Computed values

DFT-PBE run on ordered YTa0.5Nb0.5O4 (C2) finished: electron effective mass = 3.26 m_e
DFT-r2SCAN run on Fe2CoNi5 (Pmmm) (remark: doubtful: it includes the strain energy of another functional's geometry) finished: heat of formation = -0.12 eV/atom
DFT-PBEsol run on wurtzite magnesium selenide (P6_3mc), +1.8% [0001]/[11-20] shear strain finished: hole conductivity effective mass (directional harmonic mean) = 0.526 m_e, ΔE vs. the undeformed cell = 0.361 meV/atom, shear stress = 0.247 GPa
r2SCAN+rVV10 run on GaPN2 (P-62m) finished: calculated density = 4.542 g/cm^3, avg. NN distance r_NN = 1.733 Å, lattice parameter along the a axis = 5.478 Å, lattice parameter c = 5.432 Å, mean P-site bond distance (CN = 3) = 1.611 Å
MACE-MPA-0 (machine-learned potential) run on ordered Si0.5Ge0.5 (P-6m2), under biaxial strain of -1.5% in the (10-10) plane (remark: without LO-TO splitting) finished: highest-frequency Γ mode without LO–TO splitting = 413 cm^-1; vs experiment: Si0.5Ge0.5 (diamond-type random alloy, Fd-3m): highest zone-centre phonon = 490 cm⁻¹ (film, 300 K, Raman scattering)
DFT (LDA) run on Bi2S3 (bismuth(III) sulfide) (R-3m) finished: softest optical mode frequency at q = 0 (negative if unstable) = 49.88 cm^-1
MACE-MPA-0+D3(BJ) (machine-learned potential) run on ordered Al0.25Ga0.75Sb (P-43m), under biaxial strain of -1.2% in the (110) plane finished: atomic volume = 28.3 A^3/atom
DFT (LDA) run on layered Li2MnO3, +0.8% strain applied along the [010] axis finished: lattice parameter along the a axis = 4.824 Å, lattice parameter b = 8.422 Å, lattice parameter c = 4.897 Å, calculated density = 4.134 g/cm^3, avg. NN distance r_NN = 1.917 Å, smallest first-neighbour distance of oxygen = 1.875 Å; vs experiment: Li2MnO3 (C2/m): a = 4.937, b = 8.532, c = 5.03 Å (diffraction, on the paper's own axes); unstrained Li2MnO3 (monoclinic, C2/m): density = 3.9 g/cm³
DFT-PBEsol run on Mn3Cu3ZnAl5 (P4mm), ε = +1.6% along [100], all other strain components zero finished: D(E) averaged from about 0.4 eV below to about 0.4 eV above E_F = 0.459 states/eV per atom, spin polarization near the Fermi level = -21.23 %, largest local spin magnetic moment μ_spin = 2.331 Bohr magnetons, ΔE vs. the undeformed cell = 2.201 meV/atom, axial stress under uniaxial loading (tensile positive) = 3.550 GPa
DFT-PBEsol run on ordered CdS0.8Se0.2 (Imm2) finished: lattice parameter along the a axis = 4.160 Å, lattice parameter b = 20.81 Å, lattice parameter c = 5.879 Å, calculated density = 5.019 g/cm^3, avg. NN distance r_NN = 2.534 Å, smallest first-neighbour distance of selenium = 2.618 Å
DFT-PBEsol run on B2 AuZn (Pm-3m), at p = 12 GPa finished: atomic volume = 14.3 A^3/atom; vs experiment: AuZn (Pm-3m) at ambient pressure: volume = 15.58 Å³/atom (diffraction)
MACE-MPA-0 (machine-learned potential) run on TaSiC2 (P3m1) finished: softest optical mode frequency at q = 0 (negative if unstable) = 131.2 cm^-1
DFT-PBEsol run on PdNiTe2Se2 (P2/m) finished: heat of formation = -0.31 eV/atom
HSE06@PBE run on MgSn3Cd2O6 (P4mm), at 4.5 GPa finished: calculated bandgap = 0.60 eV
optB88-vdW run on PbSiN2 (P3m1) finished: atomic volume = 15.7 A^3/atom
DFT-PBEsol run on rutile stannic oxide, +3% strain applied along the [001] axis finished: average transverse strain = -1.077 %
WC run on HFeSe2 (Pnnm) (remark: doubtful) finished: atomic volume = 14.2 A^3/atom
PBEsol0 run on YScInN3 (Imm2) finished: calculated minimum direct band gap = 3.379 eV
DFT-r2SCAN run on TiPt3Al2 (P-3m1) finished: D(E) averaged from about 0.2 eV below to about 0.2 eV above E_F = 0.493 states/eV per atom
PBE+D4 run on KLiSe (P4/nmm), ε = +1.6% along [100], all other strain components zero (remark: without LO-TO splitting) finished: highest-frequency Γ mode without LO–TO splitting = 364 cm^-1
DFT-r2SCAN run on AlSiGeTaO8 (I-4m2), under biaxial strain of +0.5% in the (001) plane finished: lattice strain perpendicular to the (001) planes = -0.354 %
WC run on xenotime-type scandium arsenate finished: calculated bandgap = 3.67 eV
PET-MAD-S 1.6 (machine-learned potential) run on ordered AlAs0.5Sb0.5 (P3m1) finished: heat of formation = -0.39 eV/atom
PBEsol+U run on CoPtF4 (Cmmm) (remark: doubtful: the run may have ended in a false, metastable or unconverged electronic or spin state) finished: calculated bandgap = 0.00 eV